DFT results

When monoclinic sodium antimony disulfide (space group C2/c, monoclinic) is calculated with PBEsol+D3, the theoretical smallest direct gap is 0.499 eV. Experiment gives NaSbS2 (alloy, Fm-3m) a smallest direct gap of 2.0 eV (film, optical absorption).
When orthorhombic W3MoSe6Te2 (space group Pmm2, orthorhombic) is calculated with HSEsol, the theoretical smallest direct gap is 1.208 eV.
We ran BLYP on trigonal lanthanum yttrium gallium oxide La3Y2GaO9 (space group P3m1, trigonal) and found that its theoretical smallest direct gap is 1.451 eV.
We ran PBEsol on Cd2SSe (space group P3m1) (+2.25% shear strain between [11-20] and [1-100]) and found that its theoretical smallest direct gap is 0.575 eV.
When trigonal calcium astatide (space group P-3m1, trigonal) (+1% isotropic strain within the (0001) plane) is calculated with CAM-B3LYP, the theoretical smallest direct gap is 6.477 eV.
We ran HSE12s on triclinic K2Sb2SSe3 (space group P1, triclinic) (under an applied pressure of 8 GPa) and found that its theoretical smallest direct gap is 1.247 eV.
When orthorhombic Ca2GeSe4 (space group Cmmm, orthorhombic) (constrained to the Ca2SnSe4 lattice) is calculated with HSEsol, the theoretical smallest direct gap is 0.467 eV and the median energy of the optical transitions is 5.052 eV.
We ran revM06 on cubic cesium thallium aluminum chloride Cs2TlAlCl6 (space group Fm-3m, cubic) (constrained to the Cs2TlRhCl6 lattice) and found that its theoretical smallest direct gap is 6.805 eV.
We ran HSE06 on rhombohedral sodium silver thallium fluoride Na2AgTlF6 (space group R3, rhombohedral) ((11-20) plane strained biaxially by -3%, remaining dimensions unchanged) and found that its theoretical smallest direct gap is 2.852 eV, its energy relative to the unstrained cell is 9.400 meV/atom and its mean in-plane stress, positive in tension is -2.944 GPa.
We ran TPSSh on monoclinic C22H17N (space group C2, monoclinic) (under an applied pressure of 2 GPa) and found that its theoretical smallest direct gap is 3.490 eV.
We ran HSEsol on Ag3P11 (space group Cm) (at 4.5 GPa) and found that its theoretical smallest direct gap is 1.832 eV.
When rhombohedral Sc2CF2 (space group R-3m, rhombohedral) (strained +2.25% in shear between [11-20] and [0001]) is calculated with HSE06+D3(BJ), the theoretical smallest direct gap is 2.350 eV.
When tetragonal Sc2VPO8 (space group I-4m2, tetragonal) (under an applied pressure of 3 GPa) is calculated with PBEsol+U, the theoretical smallest direct gap is 3.086 eV. Experiment gives ScV0.5P0.5O4 (alloy, I41/amd) at ambient pressure a band gap of 3.46 eV (295 K, diffuse reflectance).
When pyrochlore lanthanum stannate is calculated with HSE06, the theoretical smallest direct gap is 4.484 eV. Experiment gives it a band gap of 4.3 eV (pyrochlore).
We ran HSE06 on tetragonal potassium manganese chloride K3MnCl5 (space group I4/mcm, tetragonal) (AFM, alternating (101) planes) and found that its theoretical smallest direct gap is 5.619 eV and its largest spin moment on one atom is 4.440 μB.
We ran HSE06 on orthorhombic scandium(III) telluride (space group Fddd, orthorhombic) (strained +3.6% in shear between [100] and [001]) and found that its theoretical smallest direct gap is 0.687 eV, its energy relative to the unstrained cell is 3.473 meV/atom and its shear stress is 1.024 GPa.